Ag2C6H3O4SBr·H2O (P21/c): calculated and measured properties

Volume: lab: 12.79 Å³/atom (295 K, diffraction) | calculated: r2SCAN+rVV10 11.84 Å³/atom